Formula; Symmetry; Case; measured; Theory; V/N [Å3/atom]
rutile germanium dioxide; -; -2% biaxial strain in the (001) plane; unstrained GeO2 (P42/mnm): volume 9.23 Å³/atom (diffraction); PBE; 9.5
orthorhombic Mn3Ni2AgP3; Amm2, #38; +0.8% biaxial strain in the (001) plane; -; PBEsol; 12.1
HfMoN2; P-3m1; -3% biaxial strain in the (10-10) plane; -; PBE; 10.6
rhombohedral Ga3Al2NAs4; R3m, #160; -; -; GFN1-xTB (tight binding); 20.8
hexagonal MoPtS4; P-6m2, #187; -; -; PBE+D3(BJ); 17.9
monoclinic Co2Ni2SiGe; Pm, #6; -0.75% uniaxial strain along [001]; -; PET-OMat-S (machine-learned potential); 11.2
rhombohedral Pb4SnS4Te; R3m, #160; +3% uniaxial strain along [010]; -; LDA; 25.8
monoclinic titanium orthosilicate; C2, #5; +4.5% uniaxial strain along [001]; -; r2SCAN; 18.4
Ge3Sn; P21/m; +0.8% biaxial strain in the (001) plane; -; GFN1-xTB (tight binding); 26.3
CaCo2O4; Pnma; +1% uniaxial strain along [100]; -; r2SCAN; 9.4
trigonal zirconium silicate; P-3m1, #164; -; ZrSiO4 (I41/amd): volume 10.95 Å³/atom (diffraction); MACE-MPA-0 (machine-learned potential); 23.2
trigonal HfZr3Mo2N6; P-3m1, #164; +1% biaxial strain in the (11-20) plane; -; PET-MAD-S 1.6 (machine-learned potential); 11.8
tetragonal TaNb2W4Al; P4/mmm, #123; +2.4% biaxial strain in the (110) plane; -; r2SCAN; 17.0
dhcp aluminum; P63/mmc, #194; -; Al (Fm-3m): volume 16.41 Å³/atom (diffraction); EAM (force field); 16.6
Pb2P2S7; C2; -1% uniaxial strain along [001]; -; PBEsol; 23.9
cubic Nb4AlTe8; F-43m, #216; -; -; PBE; 27.3
BaAl2TiO6; R32; -; -; PBEsol; 10.7
hexagonal close-packed titanium; -; -; volume 17.66 Å³/atom (diffraction); r2SCAN; 17.3
monoclinic WMoS2Se2; Pm, #6; +1% biaxial strain in the (001) plane; -; GFN1-xTB (tight binding); 18.5
α-cristobalite SiO2; P41212; -; volume 14.11 Å³/atom (10 K, diffraction); rigid-ion Morse (force field); 13.3
tetragonal Fe2CoNi; P4/mmm, #123; -; -; PBEsol; 11.0
trigonal B3NPAs; P3m1, #156; -; -; PBE; 10.6
Ga2TeSe; P-3m1; -1.5% uniaxial strain along [1-100]; -; MACE-MPA-0+D3(BJ) (machine-learned potential); 26.8
rhombohedral Hf3Zr2CN4; R3m, #160; +1% biaxial strain in the (10-10) plane; -; PBEsol; 11.9
rhombohedral GeSb2S2Te2; R3m, #160; +2% biaxial strain in the (0001) plane; -; rev-vdW-DF2; 27.5
CuPt-ordered GaAlAs2; R3m; +1.2% biaxial strain in the (0001) plane; -; PBE; 24.1
hexagonal Na3Cl2Br; P-6m2, #187; -; -; r2SCAN; 23.4
MoP; P-6m2; -2.4% biaxial strain in the (0001) plane; unstrained MoP (P-6m2): volume 14.35 Å³/atom (diffraction); LDA; 13.5
tetragonal InGaBi2; P-4m2, #115; -; -; PET-MAD-S 1.6 (machine-learned potential); 35.2
B2 CoFe; Pm-3m, #221; -1% biaxial strain in the (001) plane; unstrained CoFe (Pm-3m): volume 11.66 Å³/atom (diffraction); PBE; 11.4
trigonal KTlCl2; P-3m1, #164; -; -; LDA; 29.0
monoclinic Ag5AuSn2; Pm, #6; -; -; PET-OMat-S (machine-learned potential); 19.5